PtAu intermetallic (R-3m, #166) by r²SCAN+rVV10 → average DOS within approximately ±0.2 eV of the Fermi level 0.527 states/eV per atom, average vF 7.055 10⁵ m/s
cadmium zinc telluride (Cd2ZnTe3) (P3m1, #156), +0.5% biaxial strain in the (0001) plane by r²SCAN → energy difference ΔE with respect to the unstrained lattice 0.392 meV/atom, average in-plane stress (σxx + σyy)/2 (tensile > 0) 0.380 GPa
Ti2TaAl3 intermetallic (P2/m, #10) by AM05 → average DOS within approximately ±0.4 eV of the Fermi level 0.709 states/eV per atom
Al2B3N5 (I-4m2), at 2 GPa by HSE → atomic volume 7.4 Å3/atom
cadmium zinc indium oxide (CdZn2In2O6) (R3m, #160) by MACE-MPA-0 (machine-learned potential) → atomic volume 14.0 Å3/atom
yttrium scandium arsenide (YScAs) (P4/nmm, #129) by GGA-PBEsol → C33 185.3 GPa, C44 55.64 GPa, directionally averaged bare plasma frequency 2.974 eV, unscreened plasma energy in the basal plane 3.533 eV, c-axis Drude plasma frequency 1.252 eV, ρ × λ (directional average) 17.79 10⁻¹⁶ Ω m²
beta-WB, -1.2% uniaxial strain along [010] by HISS → atomic volume 10.1 Å3/atom [observed: unstrained WB (I41/amd): volume = 10.27 Å³/atom (diffraction)]
Ca2 Cl3 O2 (C2/m, #12), -3% uniaxial strain along [100] by HSE → theoretical band-gap energy 0.00 eV
CsHgBiBr3Cl3 (P1) by r²SCAN → lowest zone-center optical phonon frequency (negative if imaginary) 17.35 cm⁻¹, ε∞ (isotropic average) 3.104, directionally averaged long-wavelength refractive index 1.762
yttrium scandium platinum silicide (Y3Sc3PtSi2) (P-62m, #189) by GGA-PBEsol → atomic volume 22.0 Å3/atom
Ir3Zn intermetallic (P4/mmm, #123) by r²SCAN → average DOS within approximately ±0.2 eV of the Fermi level 0.639 states/eV per atom, average vF 5.437 10⁵ m/s
K2AlGaSe4 (I-4) by r²SCAN → ε∞ (isotropic average) 4.595, directionally averaged long-wavelength refractive index 2.144, optical birefringence (extraordinary minus ordinary) -0.072